First-principles data

hybrid DFT (HSE06) gives AuAg₃S₂ (022̄1) (No. 155) (outermost layer S, subsurface Ag, from the bulk band edges) a VBM depth below vacuum of 6.22 eV.
hybrid DFT (HSE06) predicts that Sn₂TiO₆ (100) (No. 136) (outermost layer 3 O, subsurface TiSn₂, from the bulk band edges) has a VBM depth below vacuum of 8.92 eV.
r2SCAN+rVV10 predicts that the (10-1) surface of KPrSiS4 (P21) (ending in Pr over S, from the bulk band edges) (remark: 4f levels left out) has a VBM depth below vacuum of 5.30 eV.
hybrid DFT (HSE06) gives orthorhombic AlLuO₃ (100) (outermost layer 2 O, subsurface Lu, from the bulk band edges) a VBM depth below vacuum of 7.80 eV.
hybrid DFT (HSE06) gives the (112) surface of ScVO4 (Cmcm) (ending in O over O, O and VO, from the bulk band edges) a VBM depth below vacuum of 8.92 eV.
hybrid DFT (HSE06) predicts that the (001) surface of Ba3Al2P4 (Pnma) (ending in Ba over P, from the bulk band edges) has a VBM depth below vacuum of 3.23 eV.
hybrid DFT (HSE06) predicts that BiMg₂O₆P (010) (No. 63) (outermost layer a half layer of O, subsurface BiMg₂, from the bulk band edges) has a VBM depth below vacuum of 5.66 eV.
r2SCAN+rVV10 gives TaAgK₂S₄ (001) (No. 70) (outermost layer K, subsurface 2 S, from the bulk band edges) a VBM depth below vacuum of 5.13 eV.
hybrid DFT (HSE06) predicts that the (110) surface of pyrite-type ZnSe2 (Pa-3) (ending in ZnSe2 (out of Zn2Se2) over Se, from the bulk band edges) has a VBM depth below vacuum of 5.43 eV.
hybrid DFT (HSE06) gives TiSrO₃ (121) (No. 74) (outermost layer O, subsurface SrTiO, from the bulk band edges) a VBM depth below vacuum of 7.13 eV. In experiments on TiSrO3 (cubic perovskite, Pm-3m), the ionisation energy is 7.5 eV ((001) face, photoelectron spectroscopy).
hybrid DFT (HSE06) predicts that n = 2 Ruddlesden–Popper Ti₂Sr₃O₇ (001) (outermost layer O, subsurface Sr, from the bulk band edges) has a VBM depth below vacuum of 4.64 eV.
hybrid DFT (HSE06) predicts that BaMo₂P₄O₁₄ (010) (No. 15) (outermost layer 2 O (out of 6 O), subsurface a half layer of Ba, 2 P, 4 O (out of 6 O) and 2 O, from the bulk band edges) has a VBM depth below vacuum of 5.21 eV.
r2SCAN+U predicts that NiGd₂O₄ (110) (No. 139) (outermost layer a half layer of O, subsurface Gd₂NiO₂, from the bulk band edges) has a VBM depth below vacuum of 4.98 eV.
hybrid DFT (HSE06) gives SnPb₃Te₄ (010) (No. 31) (outermost layer 2 Te, subsurface 2 Pb, from the bulk band edges) a VBM depth below vacuum of 4.56 eV.
hybrid DFT (HSE06) predicts that Sc₂S₃O₁₂ (101̄4) (No. 167) (outermost layer ScO₂, subsurface O, from the bulk band edges) has a VBM depth below vacuum of 8.49 eV.
r2SCAN+rVV10 predicts that VOF₃ (001) (No. 14) (outermost layer F, subsurface O, from the bulk band edges) has a VBM depth below vacuum of 10.18 eV.
hybrid DFT (HSE06) predicts that wurtzite GaN (112̄0) (outermost layer GaN, subsurface GaN, from the bulk band edges) has a VBM depth below vacuum of 6.46 eV. Experimentally, GaN (P63mc) has an ionisation energy of 7.5 eV (p-type; sum of electron affinity and band gap).
hybrid DFT (HSE06) predicts that HfCa₆O₈ (100) (No. 225) (outermost layer Ca₂HfO₄, subsurface O, from the bulk band edges) has a VBM depth below vacuum of 5.76 eV.
DFT (r2SCAN) predicts that Sn₄CaSr₃O₁₂ (010) (No. 6) (outermost layer Sr₂O₂, subsurface 2 O, from the bulk band edges) has a VBM depth below vacuum of 4.35 eV.
hybrid DFT (HSE06) gives La₂Si₃O₉ (001) (No. 12) (outermost layer a half layer of O, subsurface 2 O and Si, from the bulk band edges) a VBM depth below vacuum of 7.69 eV.
r2SCAN+U gives Co₃Se₄O₁₀Cl₂ (010) (No. 12) (outermost layer CoCl₂, subsurface 3 O, from the bulk band edges) a VBM depth below vacuum of 7.19 eV.
hybrid DFT (HSE06) predicts that NbBi₃O₇ (001) (No. 20) (outermost layer O, subsurface O and BiNb, from the bulk band edges) has a VBM depth below vacuum of 6.30 eV.
DFT (r2SCAN) predicts that NiLaSb (100) (No. 216) (outermost layer Ni, subsurface LaSb, from the bulk band edges) has a VBM depth below vacuum of 3.92 eV.
hybrid DFT (HSE06) predicts that SnSrSiO₅ (102̄) (No. 15) (outermost layer 2 O, subsurface SrSnSiO, from the bulk band edges) has a VBM depth below vacuum of 7.69 eV.